First-principles data

With WC, we obtain for AuGeP2 in I-42d, No. 122 (on the lattice of CuGeP2) an electronic density of states near the Fermi level (within about 0.2 eV) of 0.456 states/eV per atom.
With DFT (PBEsol), we obtain for Ba4PI2Br3 in Cm, No. 8 a Debye temperature (elastic) of 135.6 K.
Calculations on CaYCuSi in F-43m, No. 216 with PET-OMat-S (machine-learned potential) yield a formation energy per atom of -0.36 eV/atom.
Calculations on WMoNi2 in Pm, No. 6 with EAM (force field) yield a mean atomic volume of 13.9 Å³ per atom.
Calculations on monoclinic Ga2S3 in Cc (+2.4% biaxial strain in the (001) plane) with DD-RSH-CAM yield a calculated band gap Eg of 3.54 eV. Measurements on unstrained Ga2S3 (Cc) find a band gap of 3.2 eV.
Calculations on KNaNb2O6 in Pm, No. 6 (-0.75% biaxial strain in the (001) plane) with DFT (r2SCAN) yield a wavenumber of the lowest-lying optical phonon at the Brillouin zone centre (negative if imaginary) of 88.97 cm-1, a one-third of the trace of the high-frequency dielectric tensor of 4.782 and a n_avg (long-wavelength limit, mean over directions) of 2.187. In experiments on Na0.5K0.5NbO3 (alloy, Amm2), the refractive index is 2.247 (film, at 670 nm, in the basal plane, 298 K, waveguide refractometry). In experiments on unstrained KNaNb2O6 (alloy, Amm2), the electronic permittivity is 4.8 (99% dense, 295 K, oscillator fit to infrared reflectivity and THz spectra).
With DFT-LDA, we obtain for YPt2Al3 in P6/mmm a mean atomic volume of 16.9 Å³ per atom.
With DFT (PBEsol), we obtain for SnGeTe2 in Cm, No. 8 a formation energy per atom of -0.19 eV/atom.